Relaxed structures from a DFT study of vanadium (V, which isn't a vacancy) on Sc's site in Sc2O3 (Ia-3)

They can include metastable forms and reference structures, such as a clean host or a free molecule. Learned potentials proposed many of the starting structures, and made any amorphous part.

A periodic cell (O48Sc31V, charge +2), relaxed in r2SCAN with forces of up to 0.17 eV/Å left:
80
Lattice="0 0 -9.8336 0 9.8336 0 9.8336 0 0" pbc="T T T"
V 0.005 0.014 -9.827
Sc 7.361 2.088 -9.829
Sc 2.479 2.828 -9.786
O 8.553 8.619 -9.073
O 3.55 1.301 -8.905
O 6.328 3.62 -8.903
O 1.387 6.255 -8.902
O 9.085 1.272 -8.629
O 5.856 6.322 -8.56
O 3.919 8.445 -8.55
O 1.207 9.077 -8.561
O 0.93 3.55 -8.534
O 6.258 0.933 -8.448
O 3.626 3.984 -8.435
O 8.545 5.91 -8.449
Sc 0.007 7.368 -7.752
Sc 4.939 2.472 -7.725
Sc 2.825 0.044 -7.361
Sc 2.11 4.941 -7.362
Sc 7.028 4.933 -7.374
Sc 7.743 9.815 -7.37
Sc 0.048 2.479 -7.005
Sc 4.9 7.372 -7.034
O 1.3 0.931 -6.284
O 8.556 3.978 -6.323
O 3.621 5.864 -6.304
O 8.899 8.441 -6.256
O 6.213 8.899 -6.333
O 3.983 1.398 -6.21
O 5.862 3.533 -6.215
O 0.931 6.329 -6.216
O 8.444 1.288 -5.92
O 1.398 3.627 -5.851
O 6.299 6.211 -5.865
O 3.511 8.556 -5.86
Sc 2.473 2.11 -4.896
Sc 7.369 2.804 -4.935
Sc 4.915 4.917 -4.919
Sc 9.831 4.92 -4.918
Sc 2.461 7.029 -4.905
Sc 7.361 7.72 -4.939
Sc 4.915 9.832 -4.918
Sc 9.831 9.832 -4.922
O 6.321 1.277 -3.979
O 3.53 3.621 -3.974
O 8.431 6.205 -3.983
O 1.387 8.546 -3.928
O 0.933 1.387 -3.576
O 8.9 3.502 -3.621
O 3.969 6.3 -3.626
O 5.851 8.434 -3.63
O 8.533 8.902 -3.553
O 3.618 0.933 -3.507
O 6.21 3.968 -3.536
O 1.275 5.857 -3.513
Sc 4.928 2.462 -2.807
Sc 9.789 7.361 -2.823
Sc 2.084 0.002 -2.469
Sc 2.804 4.902 -2.466
Sc 7.718 4.894 -2.475
Sc 7.009 9.788 -2.478
Sc 9.818 2.467 -2.092
Sc 4.893 7.361 -2.116
O 1.287 3.916 -1.391
O 6.204 5.852 -1.404
O 3.579 8.902 -1.393
O 8.62 0.757 -1.278
O 5.91 1.39 -1.291
O 3.976 3.512 -1.278
O 8.899 6.28 -1.302
O 0.766 8.554 -1.219
O 8.442 3.576 -0.937
O 3.501 6.215 -0.937
O 6.281 8.534 -0.937
O 1.271 1.209 -0.749
Sc 4.916 4.919 -0.004
Sc 9.832 4.915 -0.003
Sc 7.359 7.011 -0.048
Sc 2.459 7.747 -0.02
Sc 4.914 9.831 -0.003

A periodic cell (O48Sc31V, atomic moments summing to 1.9 μB), relaxed in r2SCAN:
80
Lattice="0 0 -9.8336 0 9.8336 0 9.8336 0 0" pbc="T T T"
Sc 7.391 2.083 -9.827
Sc 2.449 2.803 -9.824
O 3.534 1.292 -8.902
O 6.316 3.624 -8.898
O 1.391 6.219 -8.902
O 8.481 8.57 -8.946
O 8.941 1.351 -8.571
O 5.855 6.317 -8.551
O 0.933 3.535 -8.543
O 3.961 8.442 -8.548
O 1.263 8.943 -8.486
O 6.218 0.933 -8.443
O 3.625 3.98 -8.44
O 8.543 5.872 -8.446
Sc 0.007 7.393 -7.754
Sc 4.922 2.461 -7.732
Sc 2.802 0.01 -7.388
Sc 2.103 4.924 -7.374
Sc 7.023 4.923 -7.381
Sc 7.748 9.823 -7.396
Sc 0.01 2.449 -7.033
Sc 4.911 7.379 -7.028
O 1.291 0.933 -6.302
O 8.547 3.977 -6.321
O 3.625 5.858 -6.309
O 6.209 8.895 -6.319
O 3.979 1.394 -6.211
O 5.855 3.526 -6.21
O 0.935 6.318 -6.212
O 8.9 8.44 -6.222
O 8.441 1.289 -5.875
O 1.394 3.626 -5.856
O 6.306 6.207 -5.858
O 3.514 8.547 -5.86
Sc 4.915 0 -4.919
Sc 9.832 0 -4.92
Sc 2.46 2.103 -4.914
Sc 7.378 2.808 -4.925
Sc -0.001 4.916 -4.919
Sc 4.915 4.916 -4.918
Sc 2.453 7.024 -4.913
Sc 7.372 7.73 -4.926
O 6.317 1.285 -3.979
O 3.523 3.626 -3.981
O 8.437 6.206 -3.982
O 1.389 8.545 -3.965
O 0.932 1.392 -3.617
O 8.896 3.515 -3.626
O 3.976 6.307 -3.629
O 5.853 8.439 -3.628
O 3.622 0.937 -3.519
O 6.206 3.975 -3.529
O 1.284 5.855 -3.518
O 8.541 8.899 -3.536
Sc 4.919 2.454 -2.812
Sc 9.822 7.383 -2.803
Sc 2.809 4.911 -2.457
Sc 7.728 4.908 -2.464
Sc 7.031 9.824 -2.451
Sc 2.082 0.008 -2.442
Sc 9.823 2.44 -2.085
Sc 4.909 7.372 -2.106
O 8.568 0.891 -1.352
O 1.288 3.96 -1.393
O 6.206 5.853 -1.399
O 3.614 8.901 -1.395
O 5.87 1.391 -1.292
O 3.976 3.514 -1.288
O 8.896 6.298 -1.295
O 0.89 8.482 -1.268
O 1.351 1.264 -0.891
O 8.439 3.614 -0.936
O 3.514 6.21 -0.94
O 6.298 8.541 -0.938
V 0 0.001 -0.002
Sc 4.916 0 -0.002
Sc 4.915 4.917 -0.003
Sc 9.833 4.916 -0.003
Sc 7.382 7.032 -0.013
Sc 2.44 7.75 -0.013

A periodic cell (O48Sc31V, charge -2, atomic moments summing to 2 μB), relaxed in r2SCAN with forces of up to 0.14 eV/Å left:
80
Lattice="0 0 -9.8336 0 9.8336 0 9.8336 0 0" pbc="T T T"
V 0.033 0.034 -9.802
Sc 7.379 7.041 -9.828
Sc 2.359 2.742 -9.717
O 3.651 1.301 -8.981
O 6.309 3.629 -8.902
O 1.393 6.222 -8.909
O 8.418 8.537 -8.872
O 3.981 8.463 -8.551
O 8.845 1.417 -8.541
O 0.856 3.651 -8.535
O 8.53 5.867 -8.45
O 5.843 6.313 -8.545
O 6.22 0.925 -8.443
O 3.614 3.981 -8.424
O 1.294 8.846 -8.419
Sc 4.931 2.458 -7.748
Sc 9.828 7.404 -7.746
Sc 2.741 0.12 -7.475
Sc 7.752 0.003 -7.398
Sc 2.086 4.931 -7.378
Sc 7.034 4.914 -7.38
Sc 0.117 2.361 -7.093
Sc 4.893 7.401 -7.03
O 8.548 3.987 -6.313
O 3.622 5.859 -6.309
O 6.205 8.895 -6.317
O 1.298 0.856 -6.184
O 3.98 1.412 -6.221
O 5.858 3.528 -6.212
O 0.931 6.309 -6.207
O 8.888 8.429 -6.191
O 8.462 1.283 -5.854
O 1.411 3.614 -5.854
O 6.298 6.206 -5.859
O 3.521 8.55 -5.85
Sc 2.456 2.087 -4.904
Sc 7.401 2.804 -4.942
Sc 4.911 4.913 -4.924
Sc 9.83 4.896 -4.934
Sc 2.454 7.035 -4.924
Sc 7.368 7.721 -4.922
Sc 4.901 9.832 -4.94
Sc 9.818 9.826 -4.887
O 6.312 1.29 -3.992
O 3.527 3.624 -3.977
O 8.436 6.195 -3.989
O 1.384 8.53 -3.969
O 0.925 1.394 -3.614
O 8.895 3.518 -3.63
O 3.975 6.298 -3.629
O 5.845 8.438 -3.641
O 3.629 0.934 -3.526
O 6.206 3.976 -3.537
O 1.29 5.844 -3.524
O 8.531 8.868 -3.513
Sc 4.914 2.455 -2.801
Sc 0.007 7.378 -2.794
Sc 7.041 0.008 -2.457
Sc 7.721 4.915 -2.466
Sc 2.802 4.893 -2.434
Sc 2.088 9.83 -2.432
Sc 0.002 2.438 -2.083
Sc 4.914 7.37 -2.115
O 8.535 0.966 -1.416
O 1.283 3.982 -1.372
O 6.194 5.847 -1.399
O 3.642 8.889 -1.408
O 5.866 1.384 -1.304
O 3.986 3.522 -1.287
O 8.868 6.322 -1.303
O 0.963 8.42 -1.299
O 1.417 1.294 -0.99
O 6.322 8.532 -0.968
O 8.427 3.644 -0.947
O 3.518 6.206 -0.941
Sc 7.403 2.09 -0.006
Sc 4.896 4.901 -0.004
Sc 9.825 4.948 -0.016
Sc 2.437 7.752 0.001
Sc 4.947 9.818 -0.01

A periodic cell (O48Sc31V, charge -2, atomic moments summing to 3.5 μB), relaxed in r2SCAN:
80
Lattice="0 0 -9.8336 0 9.8336 0 9.8336 0 0" pbc="T T T"
Sc 7.389 7.033 -9.83
O 3.526 1.289 -8.899
O 6.308 3.626 -8.901
O 1.398 6.198 -8.905
O 8.414 8.53 -8.875
O 8.872 1.419 -8.531
O 0.936 3.527 -8.547
O 5.852 6.316 -8.55
O 3.99 8.441 -8.548
O 6.196 0.93 -8.438
O 3.628 3.982 -8.438
O 8.544 5.84 -8.444
O 1.304 8.871 -8.417
Sc 9.832 7.4 -7.756
Sc 4.918 2.457 -7.736
Sc 7.75 -0.001 -7.404
Sc 2.097 4.919 -7.379
Sc 7.019 4.914 -7.383
Sc 2.801 9.827 -7.391
Sc 9.825 2.446 -7.034
Sc 4.917 7.38 -7.024
O 1.286 0.938 -6.309
O 8.545 3.981 -6.319
O 3.629 5.853 -6.315
O 6.205 8.896 -6.314
O 3.981 1.397 -6.206
O 5.852 3.522 -6.205
O 0.933 6.309 -6.209
O 8.903 8.435 -6.201
O 1.397 3.629 -5.854
O 6.311 6.205 -5.856
O 3.515 8.547 -5.856
O 8.441 1.286 -5.845
Sc -0.001 0 -4.918
Sc 4.916 0 -4.921
Sc 2.455 2.099 -4.916
Sc 7.379 2.81 -4.918
Sc -0.001 4.915 -4.919
Sc 4.915 4.916 -4.92
Sc 2.453 7.02 -4.923
Sc 7.376 7.736 -4.922
O 6.316 1.285 -3.982
O 3.521 3.63 -3.983
O 8.434 6.204 -3.986
O 1.391 8.545 -3.995
O 0.929 1.399 -3.638
O 8.896 3.522 -3.63
O 3.979 6.31 -3.631
O 5.849 8.437 -3.632
O 3.626 0.936 -3.526
O 6.205 3.979 -3.525
O 1.285 5.853 -3.52
O 8.545 8.894 -3.528
Sc 4.915 2.453 -2.816
Sc 0.004 7.388 -2.803
Sc 2.809 4.917 -2.456
Sc 7.737 4.915 -2.459
Sc 2.078 0.001 -2.436
Sc 7.033 0.005 -2.447
Sc 9.832 2.433 -2.085
Sc 4.914 7.377 -2.099
O 8.529 0.962 -1.421
O 1.286 3.991 -1.393
O 6.203 5.849 -1.4
O 3.633 8.904 -1.402
O 5.839 1.391 -1.29
O 3.98 3.516 -1.289
O 8.894 6.308 -1.29
O 0.96 8.415 -1.306
O 1.418 1.305 -0.963
O 8.434 3.634 -0.932
O 3.521 6.205 -0.94
O 6.307 8.545 -0.941
V 0.001 0.002 0
Sc 7.4 2.08 -0.002
Sc 2.443 2.803 -0.009
Sc 4.915 4.917 -0.002
Sc 9.832 4.917 -0.002
Sc 2.431 7.751 -0.004
Sc 4.915 9.832 -0.002

A periodic cell (O48Sc31V, charge -1, atomic moments summing to 2.7 μB), relaxed in r2SCAN with forces of up to 0.10 eV/Å left:
80
Lattice="0 0 -9.8336 0 9.8336 0 9.8336 0 0" pbc="T T T"
Sc 7.389 7.037 -9.83
O 3.528 1.29 -8.894
O 6.307 3.624 -8.899
O 1.393 6.2 -8.902
O 8.414 8.529 -8.869
O 8.866 1.416 -8.532
O 0.941 3.529 -8.546
O 5.854 6.309 -8.545
O 3.99 8.444 -8.545
O 6.198 0.932 -8.443
O 3.627 3.978 -8.441
O 8.542 5.843 -8.446
O 1.303 8.865 -8.419
Sc 4.919 2.457 -7.731
Sc 9.831 7.399 -7.749
Sc 7.747 0.001 -7.402
Sc 2.102 4.92 -7.38
Sc 7.024 4.911 -7.385
Sc 2.792 9.827 -7.391
Sc 9.824 2.445 -7.042
Sc 4.919 7.381 -7.026
O 1.288 0.942 -6.307
O 8.542 3.979 -6.31
O 3.628 5.855 -6.313
O 6.208 8.896 -6.311
O 3.977 1.395 -6.207
O 5.854 3.523 -6.206
O 0.935 6.308 -6.211
O 8.898 8.44 -6.201
O 1.394 3.628 -5.858
O 6.31 6.203 -5.859
O 3.524 8.544 -5.858
O 8.444 1.29 -5.845
Sc 0 -0.001 -4.919
Sc 4.916 0 -4.919
Sc 2.455 2.104 -4.915
Sc 7.381 2.808 -4.916
Sc 4.917 4.918 -4.92
Sc 9.832 4.916 -4.919
Sc 2.45 7.026 -4.925
Sc 7.375 7.729 -4.922
O 6.307 1.29 -3.981
O 3.523 3.63 -3.981
O 8.437 6.204 -3.981
O 1.389 8.542 -3.992
O 0.932 1.394 -3.636
O 8.896 3.524 -3.627
O 3.976 6.309 -3.632
O 5.854 8.439 -3.632
O 3.624 0.937 -3.527
O 6.203 3.976 -3.525
O 1.29 5.855 -3.529
O 8.542 8.892 -3.532
Sc 4.912 2.45 -2.81
Sc 0.005 7.388 -2.798
Sc 2.806 4.919 -2.454
Sc 7.729 4.915 -2.459
Sc 2.085 0 -2.437
Sc 7.037 0.006 -2.447
Sc 0 2.434 -2.088
Sc 4.914 7.377 -2.108
O 8.528 0.967 -1.42
O 1.289 3.991 -1.39
O 6.203 5.855 -1.398
O 3.632 8.899 -1.397
O 5.842 1.389 -1.292
O 3.977 3.526 -1.292
O 8.892 6.304 -1.293
O 0.966 8.416 -1.307
O 1.416 1.303 -0.969
O 8.438 3.634 -0.937
O 3.524 6.208 -0.94
O 6.303 8.543 -0.944
Sc 4.915 0 -0.003
V 9.833 -0.001 -0.002
Sc 7.399 2.087 -0.003
Sc 2.442 2.794 -0.01
Sc 4.917 4.917 -0.002
Sc 9.831 4.916 -0.001
Sc 2.433 7.747 -0.002

A periodic cell (O48Sc31V, charge +1, atomic moments summing to 1 μB), relaxed in r2SCAN with forces of up to 0.14 eV/Å left:
80
Lattice="0 0 -9.8336 0 9.8336 0 9.8336 0 0" pbc="T T T"
V 0.002 0.006 -9.833
Sc 7.378 2.084 -9.826
Sc 2.461 2.812 -9.806
O 8.525 8.599 -9.007
O 3.541 1.295 -8.904
O 6.323 3.623 -8.899
O 1.389 6.237 -8.902
O 9.01 1.303 -8.605
O 5.855 6.322 -8.556
O 0.931 3.543 -8.54
O 3.938 8.443 -8.55
O 1.23 9.009 -8.532
O 6.237 0.933 -8.445
O 3.624 3.981 -8.438
O 8.545 5.894 -8.447
Sc 0.009 7.382 -7.753
Sc 4.929 2.466 -7.729
Sc 2.81 0.027 -7.376
Sc 2.106 4.932 -7.368
Sc 7.025 4.929 -7.377
Sc 7.747 9.819 -7.384
Sc 0.028 2.461 -7.024
Sc 4.904 7.375 -7.03
O 1.294 0.931 -6.294
O 8.552 3.977 -6.325
O 3.622 5.861 -6.306
O 6.211 8.896 -6.327
O 3.979 1.395 -6.212
O 5.858 3.53 -6.213
O 0.935 6.324 -6.213
O 8.899 8.441 -6.239
O 8.442 1.288 -5.9
O 1.395 3.625 -5.856
O 6.303 6.21 -5.861
O 3.51 8.552 -5.86
Sc 4.915 -0.001 -4.919
Sc 9.832 -0.001 -4.92
Sc 2.466 2.106 -4.906
Sc 7.373 2.807 -4.931
Sc 4.915 4.917 -4.919
Sc 9.832 4.917 -4.919
Sc 2.457 7.026 -4.907
Sc 7.366 7.726 -4.932
O 6.322 1.281 -3.979
O 3.527 3.623 -3.978
O 8.435 6.207 -3.982
O 1.388 8.546 -3.942
O 0.932 1.39 -3.598
O 8.896 3.508 -3.624
O 3.973 6.303 -3.626
O 5.853 8.438 -3.628
O 3.621 0.937 -3.512
O 6.208 3.972 -3.532
O 1.279 5.855 -3.513
O 8.538 8.901 -3.544
Sc 4.926 2.458 -2.81
Sc 9.805 7.373 -2.811
Sc 2.082 0.009 -2.454
Sc 2.807 4.905 -2.461
Sc 7.723 4.902 -2.47
Sc 7.023 9.806 -2.462
Sc 9.82 2.451 -2.087
Sc 4.902 7.367 -2.11
O 1.286 3.936 -1.393
O 6.206 5.853 -1.4
O 3.597 8.902 -1.393
O 8.6 0.828 -1.308
O 5.893 1.391 -1.29
O 3.975 3.51 -1.282
O 8.899 6.29 -1.298
O 0.829 8.526 -1.237
O 8.441 3.596 -0.936
O 3.507 6.212 -0.939
O 6.291 8.539 -0.936
O 1.303 1.23 -0.824
Sc 4.915 -0.001 -0.002
Sc 4.915 4.917 -0.003
Sc 9.832 4.916 -0.003
Sc 7.372 7.024 -0.031
Sc 2.45 7.749 -0.016

A periodic cell (O48Sc31V, charge +2), relaxed in r2SCAN with forces of up to 0.16 eV/Å left:
80
Lattice="0 0 -9.8336 0 9.8336 0 9.8336 0 0" pbc="T T T"
O 6.305 3.635 -8.889
O 1.39 6.254 -8.877
O 8.502 8.552 -8.895
O 3.367 1.158 -8.705
O 0.923 3.556 -8.553
O 5.83 6.334 -8.55
O 8.894 1.399 -8.55
O 3.941 8.514 -8.502
O 6.188 0.947 -8.441
O 3.618 3.93 -8.437
O 8.535 5.868 -8.426
O 1.421 9.009 -8.337
Sc 4.929 2.469 -7.707
Sc 9.819 7.349 -7.706
Sc 7.734 -0.001 -7.378
Sc 2.108 4.918 -7.375
Sc 7.017 4.917 -7.375
V 2.789 9.832 -7.384
Sc 9.82 2.482 -7.048
Sc 4.929 7.367 -7.05
O 1.423 0.823 -6.423
O 3.938 1.316 -6.259
O 8.537 3.964 -6.328
O 3.619 5.908 -6.316
O 6.185 8.889 -6.314
O 5.829 3.498 -6.203
O 0.922 6.28 -6.198
O 8.892 8.433 -6.206
O 3.364 8.675 -6.055
O 8.502 1.282 -5.861
O 1.389 3.58 -5.875
O 6.303 6.2 -5.863
Sc 4.952 0.021 -4.912
Sc 2.483 2.103 -4.916
Sc 7.383 2.803 -4.921
Sc 4.914 4.926 -4.915
Sc 9.822 4.898 -4.913
Sc 2.411 7.004 -4.908
Sc 7.373 7.712 -4.918
Sc 9.828 9.795 -4.901
O 6.308 1.28 -4
O 3.521 3.621 -3.989
O 8.445 6.201 -3.976
O 1.415 8.537 -3.972
O 0.954 1.387 -3.672
O 8.889 3.512 -3.635
O 3.964 6.324 -3.64
O 5.848 8.449 -3.633
O 3.645 0.933 -3.544
O 6.201 3.973 -3.534
O 1.291 5.845 -3.535
O 8.558 8.896 -3.526
Sc 4.917 2.469 -2.805
Sc 0 7.365 -2.793
Sc 2.129 0 -2.462
Sc 7.029 0 -2.459
Sc 2.816 4.917 -2.46
Sc 7.714 4.916 -2.462
Sc 0.002 2.469 -2.129
Sc 4.918 7.367 -2.114
O 8.559 0.942 -1.397
O 1.293 3.986 -1.384
O 6.201 5.856 -1.388
O 3.645 8.906 -1.377
O 5.849 1.391 -1.287
O 3.963 3.509 -1.279
O 8.888 6.319 -1.287
O 0.953 8.448 -1.253
O 1.417 1.298 -0.95
O 8.448 3.632 -0.945
O 3.522 6.212 -0.933
O 6.311 8.555 -0.919
Sc 9.828 0.037 -0.024
Sc 7.375 2.124 -0.003
Sc 2.41 2.83 -0.01
Sc 4.914 4.909 -0.006
Sc 9.823 4.936 -0.007
Sc 7.382 7.029 0
Sc 2.482 7.73 -0.01
Sc 4.955 9.814 -0.01

A periodic cell (O48Sc31V, atomic moments summing to 1.9 μB), relaxed in r2SCAN with forces of up to 0.11 eV/Å left:
80
Lattice="0 0 -9.8336 0 9.8336 0 9.8336 0 0" pbc="T T T"
Sc 0.012 0.011 -9.827
Sc 4.905 -0.001 -9.812
Sc 2.454 2.807 -9.827
Sc 2.466 7.745 -9.82
O 6.307 3.629 -8.896
O 1.395 6.217 -8.893
O 8.461 8.549 -8.899
O 3.467 1.251 -8.841
O 8.893 1.398 -8.546
O 0.933 3.529 -8.547
O 5.846 6.317 -8.548
O 3.978 8.457 -8.537
O 6.203 0.939 -8.44
O 3.624 3.97 -8.438
O 8.543 5.862 -8.439
O 1.335 8.928 -8.408
Sc 4.904 2.441 -7.721
Sc 0.014 7.384 -7.728
Sc 2.106 4.918 -7.376
Sc 7.018 4.919 -7.377
V 2.804 9.832 -7.378
Sc 7.731 9.832 -7.378
Sc 0.014 2.45 -7.026
Sc 4.904 7.393 -7.035
O 1.335 0.904 -6.349
O 8.543 3.974 -6.318
O 3.625 5.867 -6.315
O 6.203 8.894 -6.315
O 3.978 1.374 -6.22
O 5.845 3.519 -6.208
O 0.933 6.307 -6.206
O 8.893 8.434 -6.209
O 8.46 1.285 -5.858
O 1.395 3.618 -5.861
O 6.306 6.206 -5.856
O 3.466 8.582 -5.914
Sc 4.906 0.002 -4.942
Sc 2.466 2.088 -4.938
Sc 7.376 2.807 -4.924
Sc 0 4.912 -4.92
Sc 4.914 4.92 -4.92
Sc 2.453 7.028 -4.925
Sc 7.37 7.728 -4.918
Sc 0.011 9.823 -4.929
O 6.305 1.287 -3.991
O 3.522 3.624 -3.986
O 8.441 6.205 -3.981
O 1.396 8.54 -3.973
O 0.937 1.389 -3.644
O 8.895 3.521 -3.632
O 3.975 6.318 -3.634
O 5.848 8.442 -3.63
O 3.627 0.932 -3.534
O 6.206 3.977 -3.528
O 1.288 5.852 -3.528
O 8.547 8.898 -3.528
Sc 4.913 2.456 -2.818
Sc 0 7.376 -2.807
Sc 2.106 0.001 -2.461
Sc 7.018 0.001 -2.46
Sc 2.811 4.916 -2.46
Sc 7.725 4.915 -2.462
Sc -0.001 2.457 -2.114
Sc 4.913 7.378 -2.104
O 8.546 0.937 -1.392
O 1.288 3.979 -1.393
O 6.206 5.853 -1.394
O 3.627 8.904 -1.387
O 5.848 1.394 -1.291
O 3.975 3.514 -1.287
O 8.893 6.311 -1.29
O 0.937 8.447 -1.278
O 1.396 1.295 -0.947
O 8.441 3.628 -0.94
O 3.522 6.21 -0.936
O 6.306 8.548 -0.931
Sc 7.37 2.107 -0.002
Sc 0 4.921 -0.002
Sc 4.913 4.913 -0.001
Sc 7.375 7.027 0

A periodic cell (O48Sc31V, charge -2), relaxed in r2SCAN with forces of up to 0.43 eV/Å left:
80
Lattice="0 0 -9.8336 0 9.8336 0 9.8336 0 0" pbc="T T T"
Sc 7.372 7.04 -9.824
Sc 2.474 7.749 -9.799
Sc 4.954 9.806 -9.832
Sc 0.134 0.084 -9.738
Sc 2.362 2.736 -9.706
O 3.671 1.326 -9.104
O 6.301 3.632 -8.907
O 1.392 6.224 -8.907
O 8.453 8.557 -8.889
O 8.854 1.411 -8.555
O 5.818 6.339 -8.554
O 0.835 3.645 -8.548
O 8.52 5.867 -8.454
O 3.91 8.577 -8.488
O 6.225 0.936 -8.441
O 3.594 3.991 -8.441
O 1.296 8.85 -8.364
Sc 4.881 2.438 -7.759
V 2.582 0.382 -7.658
Sc 9.832 7.382 -7.725
Sc 2.079 4.92 -7.38
Sc 7.014 4.916 -7.383
Sc 7.732 9.832 -7.389
Sc 0.145 2.355 -7.098
Sc 4.851 7.431 -7.016
O 1.309 0.81 -6.265
O 3.938 1.33 -6.305
O 8.532 3.992 -6.32
O 3.608 5.828 -6.316
O 6.217 8.891 -6.331
O 5.841 3.504 -6.221
O 0.922 6.288 -6.202
O 8.881 8.418 -6.197
O 8.477 1.277 -5.873
O 1.401 3.593 -5.86
O 6.285 6.205 -5.864
O 3.615 8.435 -5.685
Sc 2.479 2.064 -4.959
Sc 7.393 2.794 -4.961
Sc 4.894 9.807 -4.97
Sc 4.907 4.898 -4.937
Sc 9.822 4.885 -4.939
Sc 2.464 6.999 -4.906
Sc 7.366 7.71 -4.924
Sc -0.001 9.803 -4.909
O 6.324 1.283 -3.999
O 3.525 3.599 -3.999
O 8.439 6.194 -3.988
O 1.385 8.515 -3.954
O 0.946 1.383 -3.665
O 3.641 0.93 -3.554
O 8.886 3.509 -3.645
O 3.984 6.255 -3.609
O 5.874 8.434 -3.637
O 6.207 3.97 -3.546
O 1.279 5.825 -3.509
O 8.549 8.869 -3.518
Sc 4.917 2.446 -2.811
Sc 0.011 7.371 -2.792
Sc 7.048 0.006 -2.469
Sc 7.713 4.915 -2.473
Sc 2.126 9.82 -2.471
Sc 2.807 4.875 -2.435
Sc 0.004 2.45 -2.134
Sc 4.924 7.364 -2.127
O 8.568 0.953 -1.398
O 1.275 3.969 -1.377
O 6.2 5.845 -1.396
O 3.652 8.874 -1.404
O 5.889 1.386 -1.312
O 3.995 3.53 -1.305
O 8.867 6.33 -1.302
O 0.968 8.446 -1.265
O 1.41 1.298 -1.044
O 8.427 3.64 -0.967
O 6.339 8.528 -0.972
O 3.519 6.209 -0.931
Sc 7.381 2.107 -0.017
Sc 4.892 4.9 -0.004
Sc 9.821 4.949 -0.025

A periodic cell (O48Sc31V, charge -2, atomic moments summing to 1.9 μB), relaxed in r2SCAN:
80
Lattice="0 0 -9.8336 0 9.8336 0 9.8336 0 0" pbc="T T T"
Sc 0.021 0.003 -9.819
Sc 4.895 0.006 -9.812
Sc 2.454 2.811 -9.831
Sc 7.372 7.022 -9.832
Sc 2.463 7.752 -9.814
O 3.53 1.317 -8.962
O 6.307 3.63 -8.901
O 1.404 6.203 -8.9
O 8.439 8.548 -8.9
O 4.004 8.435 -8.55
O 8.896 1.396 -8.548
O 0.924 3.53 -8.549
O 5.85 6.315 -8.547
O 1.289 8.889 -8.462
O 6.205 0.937 -8.434
O 3.62 3.99 -8.441
O 8.547 5.858 -8.441
Sc 4.893 2.439 -7.738
Sc 0.022 7.396 -7.735
V 2.834 0.002 -7.378
Sc 2.094 4.917 -7.376
Sc 7.017 4.919 -7.376
Sc 7.732 9.831 -7.379
Sc 0.021 2.439 -7.019
Sc 4.891 7.394 -7.017
O 1.287 0.943 -6.294
O 8.548 3.977 -6.32
O 3.62 5.846 -6.313
O 6.206 8.894 -6.316
O 4.007 1.399 -6.205
O 5.849 3.527 -6.212
O 0.926 6.304 -6.204
O 8.895 8.431 -6.203
O 8.438 1.283 -5.857
O 1.398 3.629 -5.852
O 6.306 6.206 -5.853
O 3.525 8.522 -5.795
Sc 2.464 2.081 -4.942
Sc 7.368 2.811 -4.926
Sc 4.915 4.915 -4.921
Sc 9.829 4.913 -4.92
Sc 2.458 7.023 -4.923
Sc 7.371 7.734 -4.916
Sc 0.021 9.831 -4.935
Sc 4.895 9.827 -4.943
O 6.318 1.287 -3.983
O 3.522 3.625 -3.987
O 8.433 6.201 -3.986
O 1.386 8.541 -3.97
O 0.934 1.4 -3.631
O 8.89 3.519 -3.635
O 3.98 6.304 -3.627
O 5.853 8.436 -3.63
O 3.628 0.937 -3.523
O 6.203 3.982 -3.525
O 1.279 5.848 -3.515
O 8.545 8.897 -3.524
Sc 4.917 2.454 -2.818
Sc 9.827 7.378 -2.815
Sc 2.098 0.003 -2.46
Sc 7.015 0 -2.459
Sc 2.812 4.914 -2.462
Sc 7.728 4.918 -2.462
Sc 9.827 2.456 -2.108
Sc 4.916 7.38 -2.102
O 8.544 0.939 -1.397
O 1.279 3.985 -1.402
O 6.202 5.85 -1.397
O 3.628 8.899 -1.403
O 5.856 1.399 -1.289
O 3.98 3.523 -1.291
O 8.894 6.314 -1.288
O 0.934 8.44 -1.293
O 1.384 1.294 -0.95
O 8.428 3.635 -0.939
O 3.52 6.207 -0.937
O 6.313 8.544 -0.937
Sc 7.375 2.101 -0.003
Sc 4.914 4.918 0
Sc 9.829 4.92 -0.001
